Experiment gives InP (F-43m) a highest zone-centre phonon of 306.9 cm⁻¹ (zinc blende (B3), confocal micro-Raman). Within PET-OMat-S (machine-learned potential), zinc-blende InP (F-43m) (remark: without LO-TO splitting) is found to have a top zone-centre optical mode of 283 cm^-1.
Within SCAN, double perovskite NiO6Sr2W (I4/m) is found to have a magnetic moment per atom of 0.20 μ_B/atom.
Mg3O4Zn (R-3m) (+1% uniaxial deformation along [0001], cell otherwise fixed) was studied in GGA-PBEsol, where its strain energy per atom equals 0.947 meV atom⁻¹ and its uniaxial stress (+ tensile, − compressive) equals 3.111 GPa.
PrP (Fm-3m) was studied in MACE-MPA-0 (machine-learned potential), where its G_VRH equals 55.16 GPa, its polycrystalline Young's modulus (Hill) equals 133.0 GPa, its elastic constant C11 equals 177.2 GPa, its elastic constant C12 equals 24.49 GPa and its elastic constant C44 equals 44.26 GPa.
BrHgPSr (Pmm2) (+1% uniaxial deformation along [010]) was studied in MACE-MPA-0+D3(BJ) (machine-learned potential), where its cell volume per atom equals 30.8 Å3/atom.
An isolated sheet of GeSb2Se4 (in-plane uniaxial ε = -2%, ⊥ shortest lattice translation) was studied in HSEsol (remark: doubtful), where its E_vac − E_CBM equals 4.71 eV.
Within PET-OMat-S (machine-learned potential), AlAsInP (R3m) (+3% equibiaxial strain in (0001), other strain components zero) is found to have a strain energy per atom of 19.46 meV atom⁻¹ and a mean in-plane stress σ∥ (positive = tensile) of 3.888 GPa.
WC-type MoN (P-6m2) (+1.5% biaxial strain in the (0001) plane) was studied in GGA-PBE (remark: without LO-TO splitting), where its top zone-centre optical mode equals 467 cm^-1.
When HfO4Si (I41/amd) is measured, the formation enthalpy is -3.542 eV/atom (powder, 298 K, drop solution calorimetry). HfO4Si (Ima2) was studied in GGA-PBE, where its formation enthalpy equals -3.00 eV per atom.
Within GGA-PBEsol, Cd2SSe (P3m1) is found to have a hole eff. mass (directional harmonic avg.) of 0.221 m₀.
Measurements on MoS2Se2W (alloy, P63/mmc) find an optical gap of 1.74 eV (nanostructure, UV-Vis absorbance). Within PBE+D3(BJ), MoS2Se2W (P3m1) ((0001)-plane biaxial strain: +0.5%) is found to have a calculated VBM–CBM gap of 0.70 eV.
AsIMg2 (R3m) ((0001)-plane biaxial strain: -3%) was studied in PET-OMAD-S (machine-learned potential) (remark: without LO-TO splitting), where its top zone-centre optical mode equals 352 cm^-1.
Within GGA-PBEsol, YInN2 (Cm) (+3.6% biaxial strain in the (010) plane) is found to have a hole eff. mass (directional harmonic avg.) of 0.545 m₀ and a mean in-plane stress σ∥ (positive = tensile) of 11.15 GPa.
NiRhRu2 (P2/m) (at 5 gigapascals) was studied in GGA-PBE, where its cell volume per atom equals 13.1 Å3/atom.
GeO4Si (P63) ((0001)-plane biaxial strain: -1.5%) was studied in rigid-ion Morse (force field) (remark: doubtful), where its strain energy per atom equals 4.273 meV atom⁻¹ and its mean in-plane stress σ∥ (positive = tensile) equals -1.650 GPa.
Al8Au4Y (I4/mmm) was studied in PET-OMat-S (machine-learned potential), where its cell volume per atom equals 17.9 Å3/atom.